Computed values

Q: What does DFT (r2SCAN) give for tetragonal Au3AsTe4 [I-42m, tetragonal] (under biaxial strain of +2.25% in the (001) plane, other dimensions fixed) (remark: without LO-TO splitting)?
A: The highest Γ-point phonon frequency is 156 cm⁻¹.

Q: What does DFT-PBEsol give for trigonal yttrium scandium aluminum nitride (YScAlN3) [P3m1, trigonal] (under uniaxial strain of -2% in the [0001] direction) (remark: without LO-TO splitting)?
A: The highest Γ-point phonon frequency is 666 cm⁻¹.

Task: estimate the EAM (force field) result for orthorhombic Pd-Ni compound PdNi5 [Cmmm, orthorhombic] (remark: without LO-TO splitting).
Answer: highest Γ-point phonon frequency 293 cm⁻¹

Q: What does DFT-PBEsol give for orthorhombic Mo-Pt compound MoPt2 [Immm, orthorhombic] (under biaxial strain of +1.6% in the (100) plane, other dimensions fixed) (remark: without LO-TO splitting)?
A: The highest Γ-point phonon frequency is 168 cm⁻¹.

Q: What does PET-MAD-S 1.6 (machine-learned potential) give for W3VC4 [Amm2] (remark: without LO-TO splitting)?
A: The highest Γ-point phonon frequency is 730 cm⁻¹.

Q: What does PET-OMAD-S (machine-learned potential) give for orthorhombic TaSiP2 [Amm2, orthorhombic] (remark: without LO-TO splitting)?
A: The highest Γ-point phonon frequency is 408 cm⁻¹.

Q: What does PET-MAD-S 1.6 (machine-learned potential) give for CsKCdS2 [P3m1] (remark: without LO-TO splitting)?
A: The highest Γ-point phonon frequency is 286 cm⁻¹.

Q: What does PET-OMAD-S (machine-learned potential) give for rhombohedral Mg4BeS4Te [R3m, rhombohedral] (remark: without LO-TO splitting)?
A: The highest Γ-point phonon frequency is 577 cm⁻¹.

Task: estimate the DFT-PBEsol result for cubic barium zirconium lead oxide (Ba2ZrPbO6) [Fm-3m, cubic] (under uniaxial strain of +0.5% in the [111] direction) (remark: without LO-TO splitting).
Answer: highest Γ-point phonon frequency 744 cm⁻¹

Q: What does DFT-PBEsol give for tetragonal Ca-Mg-In compound CaMgIn [P4/nmm, tetragonal] (remark: without LO-TO splitting)?
A: The highest Γ-point phonon frequency is 238 cm⁻¹.

Task: estimate the MACE-MPA-0 (machine-learned potential) result for tetragonal Ti-Rh compound TiRh4 [I4/mmm, tetragonal] (remark: without LO-TO splitting).
Answer: highest Γ-point phonon frequency 186 cm⁻¹

Task: estimate the DFT (r2SCAN) result for Cd2Sc3InO8 [R-3m] (-1.2% biaxial strain in the (0001) plane) (remark: without LO-TO splitting).
Answer: highest Γ-point phonon frequency 639 cm⁻¹

Task: estimate the DFT (r2SCAN) result for Heusler InAu2Hf (remark: without LO-TO splitting).
Answer: highest Γ-point phonon frequency 125 cm⁻¹

Task: estimate the DFT (r2SCAN) result for orthorhombic Ni4Sc2BCSi2 [Amm2, orthorhombic] (remark: without LO-TO splitting).
Answer: highest Γ-point phonon frequency 608 cm⁻¹

Q: What does optB88-vdW give for monoclinic ordered PbSe0.5S0.25Te0.25 [Cm, monoclinic] (remark: without LO-TO splitting)?
A: The highest Γ-point phonon frequency is 162 cm⁻¹.

Q: What does AM05 give for La7In [Fm-3m] (remark: without LO-TO splitting)?
A: The highest Γ-point phonon frequency is 121 cm⁻¹.

Task: estimate the DFT (r2SCAN) result for orthorhombic magnesium gallium aluminum oxide (MgGaAlO4) [Imma, orthorhombic] (remark: without LO-TO splitting).
Answer: highest Γ-point phonon frequency 733 cm⁻¹

Task: estimate the DFT (r2SCAN) result for hexagonal La2O3 (remark: without LO-TO splitting).
Answer: highest Γ-point phonon frequency 441 cm⁻¹
Experiment gives it a highest zone-centre phonon of 408 cm⁻¹ (single crystal, Raman spectroscopy).

Q: What does DFT-PBEsol give for trigonal ordered Sc0.5In0.25Al0.25N [P3m1, trigonal] (remark: without LO-TO splitting)?
A: The highest Γ-point phonon frequency is 729 cm⁻¹.

Q: What does DFT (r2SCAN) give for 10H-ZnS (under biaxial strain of -2.4% in the (0001) plane, other dimensions fixed) (remark: without LO-TO splitting)?
A: The highest Γ-point phonon frequency is 361 cm⁻¹.
When unstrained ZnS (F-43m) is measured, the highest zone-centre phonon is 277 cm⁻¹ (Raman scattering at room temperature).

Task: estimate the MACE-MPA-0 (machine-learned potential) result for trigonal Sn3Ge8Pb [P3m1, trigonal] (remark: without LO-TO splitting).
Answer: highest Γ-point phonon frequency 230 cm⁻¹

Q: What does MACE-MPA-0 (machine-learned potential) give for AgGaZn5 [P4/mmm] (remark: without LO-TO splitting)?
A: The highest Γ-point phonon frequency is 160 cm⁻¹.

Q: What does DFT-PBEsol give for Pt6GaSb [Fm-3m] (remark: without LO-TO splitting)?
A: The highest Γ-point phonon frequency is 197 cm⁻¹.

Task: estimate the PET-MAD-S 1.6 (machine-learned potential) result for CsNaZrF6 [P312] (remark: without LO-TO splitting).
Answer: highest Γ-point phonon frequency 562 cm⁻¹

Task: estimate the MACE-MPA-0 (machine-learned potential) result for cubic vanadium aluminum germanide (V6AlGe) [Pm-3, cubic] (remark: without LO-TO splitting).
Answer: highest Γ-point phonon frequency 312 cm⁻¹

Task: estimate the MACE-MPA-0 (machine-learned potential) result for tetragonal Ti-Au-Zn compound TiAuZn2 [P4/mmm, tetragonal] (remark: without LO-TO splitting).
Answer: highest Γ-point phonon frequency 210 cm⁻¹

Q: What does DFT (r2SCAN) give for trigonal Al3PAs2 [P3m1, trigonal] (at 3 gigapascals) (remark: without LO-TO splitting)?
A: The highest Γ-point phonon frequency is 453 cm⁻¹.

Q: What does r2SCAN+D3(BJ) give for rhombohedral indium hafnium nitride (In2HfN2) [R-3m, rhombohedral] (remark: without LO-TO splitting)?
A: The highest Γ-point phonon frequency is 598 cm⁻¹.

Task: estimate the DFT-PBEsol result for orthorhombic Mo-Pt compound MoPt [Pmma, orthorhombic] (+3.6% shear deformation between [010] and [001]) (remark: without LO-TO splitting).
Answer: highest Γ-point phonon frequency 229 cm⁻¹

Q: What does DFT-PBEsol give for tetragonal barium iridium zinc nitride (Ba2IrZnN) [P4/mmm, tetragonal] (remark: without LO-TO splitting)?
A: The highest Γ-point phonon frequency is 821 cm⁻¹.

Task: estimate the DFT (r2SCAN) result for trigonal rubidium sodium cadmium fluoride (RbNaCdF6) [P312, trigonal] (remark: without LO-TO splitting).
Answer: highest Γ-point phonon frequency 456 cm⁻¹

Task: estimate the DFT-PBEsol result for tetragonal cesium potassium bromide (CsK2Br3) [I4/mmm, tetragonal] (remark: without LO-TO splitting).
Answer: highest Γ-point phonon frequency 115 cm⁻¹